Calculated properties

## orthorhombic GeClF3 (space group Cmc2_1), pressure: 3 GPa
MACE-MPA-0+D3(BJ) (machine-learned potential) results
mean atomic volume: 16.8 A^3/atom

## orthorhombic V2ZrC (space group Cmcm), +2.4% isotropic strain within the (010) plane
r2SCAN results
remark: doubtful
strain energy per atom: 18.62 meV per atom

## B1 NpTe
PBEsol results
lattice parameter a: 6.082 Å
mass per unit volume: 10.77 g cm⁻³
average nearest-neighbor distance: 3.041 Å
observed: a = 6.198 Å (300 K)

## Sr2ZrO2Se2 (space group I4/mmm)
LDA results
incompressibility: 87 GPa